| formula | symmetry | case | method | remark | result | measured |
|---|---|---|---|---|---|---|
| (0 1 0) orthorhombic Ga₂AlPAs₂ surface | No. 44 | 11.9 Å slab | PET-OMAD-S (machine-learned potential) | - | specific surface energy 0.64 J/m^2 | - |
| orthorhombic PdAuSn₈ | No. 21 | - | DFT-PBE | - | mean atomic volume 26.1 A^3/atom | - |
| hexagonal HfReS₂Se₂ | No. 187 | S_{Se}⁰ defect, supercell of 24 atoms | DFT (LDA) | - | density of states N(E) averaged over approximately E_F ± 0.4 eV 0.432 states/eV per atom | - |
| PrYH6 | P4/mmm | - | PBEsol+U | - | largest atomic spin magnetic moment 2.090 μB | - |
| orthorhombic Fe₂Co₂PtNi₇ | No. 25 | - | PET-OMat-S (machine-learned potential) | - | Voigt–Reuss–Hill shear modulus 92.88 GPa; E_VRH 236.2 GPa | - |
| orthorhombic TiSnSe₄ | No. 31 | two-dimensional crystal, layer count 4 | rev-vdW-DF2 | - | electron work function 5.95 eV | - |
| orthorhombic MgGe₅O₆ | No. 25 | - | rVV10 | - | electron effective mass m* 0.50 m_0 | - |
| 6H-silicon carbide | No. 186 | - | hybrid DFT (HSE06) | - | calculated widest gap in the density of states around E_F 2.943 eV; calculated E_LUMO − E_HOMO 2.943 eV | band gap 3.0 eV (6H, 298 K) |
| tetragonal CdTeMoO₆ | No. 113 | two-dimensional crystal, layer count 2 | rev-vdW-DF2 | - | nearest-neighbor distance averaged over all atoms 1.879 Å; geometric thickness (center to center of the outermost atoms) 16.94 Å; mean layer spacing 9.086 Å | - |
| GeSiCSn | P3m1 | B substituting for C, 25% B | DFT-PBE | - | density of states N(E) averaged over approximately E_F ± 0.4 eV 0.121 states/eV per atom | - |
| HfC | Immm | - | PET-OMat-S (machine-learned potential) | - | mean atomic volume 12.5 A^3/atom | - |
| (0 1 0) orthorhombic InGaN₂ surface | No. 26 | 5.9 Å slab | DFT-PBE | - | electron affinity (EA) 4.28 eV | - |
| (1 0 0) orthorhombic B₃NP₂ surface | No. 44 | 7.5 Å slab | hybrid DFT (HSE06) | - | calculated minimum direct band gap 2.164 eV | - |
| orthorhombic Mg₃FeF₈ | No. 65 | V_{F}⁰ defect (site 2 of 3), supercell of 24 atoms | DFT-PBEsol | - | mean radial shift ⟨Δr⟩ of the defect's first neighbours (negative if inward) 0.243 Å; largest displacement of a host atom 0.282 Å | - |
| Hf2ZrCN2 | P-3m1 | (10-10) surface, 5.6 Å film | optB88-vdW | - | density of states N(E) averaged over approximately E_F ± 0.2 eV 0.502 states/eV per atom | - |
| orthorhombic BiSbSe₂I₂ | No. 31 | - | PBE+D3(BJ) | - | cell parameter a 4.153 Å; unit-cell parameter b 8.634 Å; length of lattice vector c 10.48 Å | - |
| chromium monoboride (CrB) | - | (001) surface slab, around 7 Å in thickness | DFT-PBE | doubtful | density of states N(E) averaged over approximately E_F ± 0.2 eV 1.021 states/eV per atom | - |
| Zr2CN | P4/mmm | (110) surface, 13.8 Å film | DFT-PBE | doubtful: it includes the strain energy of another functional's geometry | specific surface energy 1.41 J/m^2 | - |
| tetragonal lithium iron arsenide (LiFeAs) | No. 129 | - | DFT-PBE | - | mean atomic volume 14.6 A^3/atom | volume 14.94 Å³/atom (100 K, diffraction) |
| (0 1 0) monoclinic dicopper tin trisulfide surface | - | 17.2 Å slab | r2SCAN+rVV10 | doubtful: it includes the strain energy of another functional's geometry | specific surface energy 0.66 J/m^2 | - |
| orthorhombic ZrTiSi₂ | No. 31 | - | PET-OMat-S (machine-learned potential) | - | mean atomic volume 16.4 A^3/atom | - |
| HfNi₄As₂ | - | (001) surface slab, ~8 Å thick, indexed on the ordered crystal's axes | DFT-PBE | - | electron work function 4.58 eV | - |
| tetragonal Ba₂CaReS₆ | No. 87 | - | DFT-PBE | - | mean atomic volume 25.3 A^3/atom | - |
| NiAuAg6In4 | Cm | - | DFT (r2SCAN) | - | density of states N(E) averaged over approximately E_F ± 0.4 eV 0.337 states/eV per atom; mixing enthalpy with respect to Pm NiAg₃In₂ and Pm AuAg₃In₂ -0.318 meV/atom | - |